DFT results

We ran r2SCAN+U+rVV10 on Na2Mn2(C2O4)3·2H2O (space group P21/c) and found that its shear modulus is 11.6 GPa, its Young's modulus is 31.0 GPa, its Poisson ratio is 0.34, its density is 2.36 g/cm³, its hydrostatic bulk modulus is 25.0 GPa and its universal anisotropy index is 2.7. When In$_{2}$(O$_{2}$)F$_{6}$ (space group Fmmm) is calculated with r2SCAN+rVV10, the gap slope with pressure is 180 meV/GPa, the computed gap slope with log volume is -1.15 eV, the computed least direct gap slope with log volume is -0.99 eV, the log moment slope with log volume is 0.01 and the hydrostatic bulk modulus is 6.4 GPa. When Cs$_{2}$NpSe$_{2}$Br$_{2}$ (space group I4/mmm) is calculated with r2SCAN+rVV10, the largest spin moment within a sphere is 3.03 μB. We ran DFT (r2SCAN) on Y$_{3}$Pd$_{5}$ (space group Cmcm) and found that its plasma frequency is 3.40 eV, its rms Fermi velocity is 5.09 ×10⁵ m/s, its resistivity times mean free path is 22.9 ×10⁻¹⁶ Ω m², its lowest plasma frequency is 3.00 eV, its highest plasma frequency is 3.80 eV and its resistivity times mean free path along best axis is 18.9 ×10⁻¹⁶ Ω m². When Ba$_{2}$MgPd$_{3}$As$_{4}$ (space group P$\bar{4}$m2) is calculated with DFT (r2SCAN), the permittivity at 633 nm (ε1) is -1.6 and the permittivity at 633 nm (ε2) is 5.2. We ran r2SCAN+rVV10 shifted to the HSE06 gap on CsSrVS4 (space group P21/m) and found that its refractive index at long wavelengths is 2.28, its electronic permittivity is 5.21, its refractive index at 589 nm is 2.51, its birefringence at long wavelengths is 0.093, its birefringence at 589 nm is 0.145 and its onset of direct absorption at 1 per μm is 2.68 eV. When BaYCu10 (space group Pmmm) is calculated with DFT (r2SCAN), the energy of formation is -0.07 eV/atom. We ran DFT (r2SCAN) on Ti$_{6}$MnGa$_{3}$ (space group P2$_{1}$/m) and found that its states at the Fermi level per eV per atom of its element (Ti 3d) is 0.71, its states at the Fermi level per eV per atom of its element (Mn 3d) is 0.20, its states at the Fermi level per eV per atom of its element (Ga 4s) is 0.004 and its states at the Fermi level per eV per atom of its element (Ga 4p) is 0.10. We ran DFT (r2SCAN) on Pd$_{6}$BiSb (space group P4/mmm) and found that its field gradient Vzz (Bi) is 3.01 ×10²¹ V/m², its field gradient's asymmetry (Bi) is 0.00, its quadrupole coupling size (Bi) is 30.8 MHz, its highest NQR line (Bi) is 5.13 MHz, its field gradient Vzz (Sb) is -1.58 ×10²¹ V/m² and its field gradient's asymmetry (Sb) is 0.00. When Sc$_{3}$GeN$_{2}$ (space group P6$_{3}$/mmc) is calculated with DFT (r2SCAN), the elastic constant (C11) is 298 GPa, the elastic constant (C12) is 78.4 GPa, the elastic constant (C13) is 76.0 GPa, the elastic constant (C33) is 296 GPa and the elastic constant (C44) is 107 GPa. We ran r2SCAN+rVV10 on Fr2ICl (space group R-3m) and found that its energy of formation is -1.95 eV/atom. We ran r2SCAN+rVV10 on Cd(CH$_{4}$N$_{2}$S)$_{2}$(SCN)$_{2}$·2H$_{2}$O (space group P$\bar{1}$) and found that its energy of formation is -0.36 eV/atom. When CaLaMgAg (space group P4mm) is calculated with DFT (r2SCAN), the bulk modulus is 36 GPa. We ran DFT (r2SCAN) on Ba$_{2}$SrZn$_{3}$ (space group P4/mmm) and found that its shear modulus is 17.0 GPa, its Young's modulus is 41.5 GPa, its Poisson ratio is 0.22, its density is 4.80 g/cm³, its hydrostatic bulk modulus is 24.9 GPa and its universal anisotropy index is 0.16. We ran DFT (r2SCAN) on Li$_{2}$CeTeO$_{6}$ (space group R$\bar{3}$) and found that its hole mass (in the ab plane) is 3.3 m_e and its hole mass (along c) is 1.4 m_e. When CaSc$_{2}$Rh$_{3}$ (space group P4/mmm) is calculated with DFT (r2SCAN), the permittivity at 633 nm (ε1) is -6.6 and the permittivity at 633 nm (ε2) is 10. We ran r2SCAN+rVV10 on germanium diselenide (space group Ibam) and found that its mean Bader charge (Ge) is 1.05 e and its mean Bader charge (Se) is -0.52 e. We ran r2SCAN+U on Na$_{2}$VCl$_{6}$ (space group P2$_{1}$/c) and found that its magnetisation is 0.055 T. We ran r2SCAN+rVV10 on SrPtBi (space group I4$_{1}$md) and found that its wavelength (dip in reflectance) is 490 nm and its reflectance (dip in reflectance) is 37 %. We ran DFT (r2SCAN) on Ba2Sn8Sb (space group P-1) and found that its volume is 31.0 Å³/atom. We ran hybrid DFT (HSE06) on AgCoRhF$_{6}$ (space group P312) and found that its computed least direct gap is 3.75 eV. When Ba$_{2}$La$_{2}$ZnW$_{2}$O$_{12}$ (space group R$\bar{3}$) is calculated with DFT (r2SCAN), the computed least direct gap with spin-orbit coupling is 3.59 eV. As measured, it has a band gap of 3.75 eV (powder, diffuse reflectance). When KBaOsO$_{4}$ (space group I4mm) is calculated with r2SCAN shifted to the HSE06 gap, the refractive index at 589 nm (across c) is 3.03 and the refractive index at 589 nm (along c) is 2.31. We ran r2SCAN+U+rVV10 on TlMn$_{2}$InBr$_{8}$ (space group C2/m) and found that its net moment is 0.00 μB/atom. When Ba2Ir2As2N (space group P-1) is calculated with DFT (r2SCAN), the energy of formation is -0.74 eV/atom. We ran r2SCAN+rVV10 on Ba2PbUS6 (space group C2/m) and found that its field gradient Vzz (Ba) is -6.39 ×10²¹ V/m², its field gradient's asymmetry (Ba) is 0.77, its quadrupole coupling size (Ba) is 36.4 MHz, its highest NQR line (Ba) is 19.9 MHz, its field gradient Vzz (Pb) is 3.41 ×10²¹ V/m² and its field gradient's asymmetry (Pb) is 0.78. When BaVOF$_{5}$ (space group Pbcm) is calculated with DFT (r2SCAN), the nearest neighbours (V–O) is 1.57 Å, the nearest neighbours (V–F) is 1.84 Å and the nearest neighbours (Ba–F) is 2.56 Å. When Hf3ZrPd12 (space group P4/mmm) is calculated with DFT (r2SCAN), the interband ε2 (0.5 eV) is 1.9, the interband ε2 (0.75 eV) is 2.4, the interband ε2 (1 eV) is 8.6, the interband ε2 (1.25 eV) is 13, the interband ε2 (1.5 eV) is 16 and the interband ε2 (2 eV) is 31. We ran DFT (r2SCAN) on Ta$_{4}$Nb (space group I4/m) and found that its interband ε2 (0.5 eV) is 44, its interband ε2 (0.75 eV) is 14, its interband ε2 (1 eV) is 9.1, its interband ε2 (1.25 eV) is 9.0, its interband ε2 (1.5 eV) is 8.4 and its interband ε2 (2 eV) is 7.1. We ran r2SCAN+rVV10 on ThPuCl6 (space group R-3) and found that its nearest neighbours (Th–Cl) is 2.70 Å and its nearest neighbours (Pu–Cl) is 2.83 Å. When Ra(OH)$_{2}$·H$_{2}$O (space group Pmc2$_{1}$) is calculated with r2SCAN+rVV10, the electrons per atom (filled shells, O 2p) is 5.2, the band centre from the valence band top (filled shells, O 2p) is -2.38 eV, the electrons per atom (filled shells, H 1s) is 0.3 and the band centre from the valence band top (filled shells, H 1s) is -5.78 eV. When PtAg15 (space group P-6m2) is calculated with DFT (r2SCAN), the absorption of a small sphere in water (400 to 700 nm) is 38 μm²/μm³ and the absorption of a small sphere in water (700 to 1350 nm) is 1.4 μm²/μm³.